Calculations on AgCoP in P4/nmm with DFT (PBEsol) yield a volume per atom of 13.5 A^3/atom. With DFT (PBEsol), we obtain for NaLiTe in F-43m a volume per atom of 27.4 A^3/atom. In experiments on NaLiTe (Pnma), the volume is 25.07 Å³/atom (diffraction). With PBEsol+D3(BJ), we obtain for Mg2PbS3 in P-3m1 (-1% biaxial strain in the (0001) plane) a volume per atom of 19.1 A^3/atom. With MS2, we obtain for trigonal CsGeSb in P3m1 a volume per atom of 35.7 A^3/atom. Calculations on Mg2Cd2HgSe5 in Imm2 with CAM-B3LYP+SOC yield a volume per atom of 27.9 A^3/atom. Calculations on tetragonal ZnCN2 in I-42d (at p = 4 GPa) with r²SCANh yield a volume per atom of 12.2 A^3/atom. As measured, ZnCN2 (I-42d) at ambient pressure has a volume of 13.16 Å³/atom (293 K, diffraction). Calculations on rhombohedral MgCN2 in R-3m with PET-MAD-S 1.6 (machine-learned potential) yield a volume per atom of 10.9 A^3/atom. With GFN1-xTB (tight binding), we obtain for orthorhombic CSi3 in Cmcm a volume per atom of 16.1 A^3/atom.